First-principles data

C4H10 (P21/c), at 1 GPa by rVV10 (remark: doubtful) → reciprocal of the direction-averaged inverse hole effective mass 3.845 mₑ
CdCsLuSe₃ (Cmcm) by DFT-PBEsol → reciprocal of the direction-averaged inverse hole effective mass 0.430 mₑ
cubic monocalcium silicate perovskite, -4.5% uniaxial strain along [001] by PBEsol+D3 → reciprocal of the direction-averaged inverse hole effective mass 0.862 mₑ, energy difference ΔE with respect to the unstrained lattice 20.89 meV per atom, longitudinal stress in uniaxial tension (+) or compression (−) -17.12 GPa
magnesium metagermanate (P2₁/m), at 1 GPa by rev-vdW-DF2 → reciprocal of the direction-averaged inverse hole effective mass 3.932 mₑ
CaN₂O₈Ti (P3̄) by DFT-PBEsol → reciprocal of the direction-averaged inverse hole effective mass 1.532 mₑ, G_H 44.69 GPa, VRH-averaged elastic modulus E 111.6 GPa, second-order elastic constant C11 157.8 GPa, second-order elastic constant C12 25.03 GPa
AgFPbSe (P4/nmm), -2% biaxial strain in the (001) plane by DFT (r2SCAN) → reciprocal of the direction-averaged inverse hole effective mass 0.829 mₑ, energy difference ΔE with respect to the unstrained lattice 4.901 meV per atom, mean in-plane stress σ_∥ (positive = tensile) -1.896 GPa
InSe (C2/m), -1% biaxial strain in the (100) plane by rVV10 (remark: doubtful: it relaxed to a cell whose proportions differ from the given one's by over 8%) → reciprocal of the direction-averaged inverse hole effective mass 0.245 mₑ, energy difference ΔE with respect to the unstrained lattice 0.920 meV per atom, mean in-plane stress σ_∥ (positive = tensile) -0.537 GPa [experiment: unstrained InSe (gamma-rhombohedral, R3m): hole mass 0.17 m_e (along c, quoted measured value from earlier work)]
Na2AlF5 (Immm) by DFT-PBEsol (remark: doubtful) → reciprocal of the direction-averaged inverse hole effective mass 3.324 mₑ
ZnPtF6 (R-3) by hybrid DFT (HSE06) → reciprocal of the direction-averaged inverse hole effective mass 3.143 mₑ
ordered BaCd₀.₅Zn₀.₅OS (P3m1) by r2SCAN+rVV10 (remark: doubtful) → reciprocal of the direction-averaged inverse hole effective mass 0.728 mₑ
Sr2MgS3 (P-3m1) by MS2 → reciprocal of the direction-averaged inverse hole effective mass 0.571 mₑ
C₁₁H₁₇NO₃ (P1), +0.75% uniaxial strain along [001] by r2SCAN+D3(BJ) (remark: doubtful) → reciprocal of the direction-averaged inverse hole effective mass 4.514 mₑ
ordered RbInAs₀.₇₅P₀.₂₅ (P1), on the lattice of K4In4As3P by DFT (r2SCAN) → reciprocal of the direction-averaged inverse hole effective mass 1.038 mₑ
Mo₂N₄Na₈O₃S (P1), at 7.5 GPa by DFT (r2SCAN) (remark: doubtful) → reciprocal of the direction-averaged inverse hole effective mass 5.752 mₑ
cubic caesium lead bromide (Pm3̄m), -1.5% uniaxial strain along [001] by DFT-PBEsol → reciprocal of the direction-averaged inverse hole effective mass 0.127 mₑ, energy difference ΔE with respect to the unstrained lattice 1.578 meV per atom, longitudinal stress in uniaxial tension (+) or compression (−) -0.820 GPa [experiment: unstrained CsPbBr3 (Pnma): hole mass 0.24 m_e (single crystal, angle-resolved photoelectron spectroscopy)]
C12H12Se4 (C2/m), at 4.5 GPa by DFT (r2SCAN) (remark: doubtful) → reciprocal of the direction-averaged inverse hole effective mass 0.661 mₑ